Computed values

crystal & symmetry & theory & volume [Å³/atom] & lab value \\
\hline
TbMoO4Cl & C2/m & r2SCAN & 17.4 & - \\
I1 N1 U1 & P4/nmm & PBE & 26.5 & volume 24.43 Å³/atom (diffraction) \\
Ge1 Li2 O6 Te1 & R3 & r2SCAN+rVV10 & 9.3 & - \\
ZrBr & R-3m & rev-vdW-DF2 & 24.9 & volume 24.86 Å³/atom (diffraction) \\
Ge2 Sc3 Y1 & P4/nmm & r2SCAN & 22.0 & - \\
Ag1 F6 K1 Ni1 & F-43m & r2SCAN & 13.3 & - \\
Ca1 Mo2 O7 & Cmc2_1 & r2SCAN+U & 12.6 & - \\
Ru4 Sn6 Y1 & I-42m & r2SCAN & 21.0 & - \\
GdNiIr4 & P63/mmc & r2SCAN & 16.6 & - \\
yttrium(III) telluride & R-3m & r2SCAN+rVV10 & 34.6 & - \\
Au2 Hg1 S2 & P4_12_12 & r2SCAN+rVV10 & 23.0 & - \\
Cl2 Cs1 Cu1 & P-6m2 & PBE & 47.5 & - \\
AuZn & P213 & PBE & 16.4 & AuZn (Pm-3m): volume 15.58 Å³/atom (diffraction) \\
Ge2 Hg3 K2 Te8 & C2 & r2SCAN+rVV10 & 35.5 & - \\
Hf1 Ir1 Sn1 & P-62c & PBE & 19.2 & - \\
Be1 Ni4 Si1 & P4/mmm & r2SCAN & 9.8 & - \\